Compound  Symmetry  System  Method  Result  expt.
bixbyite diindium trioxide  Ia-3  -2% biaxial strain in the (001) plane  PET-OMAD-S (machine-learned potential)  cell volume per atom 13 Å3/atom  unstrained In2O3 (Ia-3): volume = 12.94 Å³/atom (diffraction)
HfGeSi2O8  I-4m2  -  PW91  reciprocal of the direction-averaged inverse hole effective mass 2.036 m_0  -
Co2IrNiAs2  P-62m  -  PBE  calculated energy gap 0.0 eV  -
CSi3  P3m1  -  MACE-MPA-0 (machine-learned potential)  B_0 83 GPa  -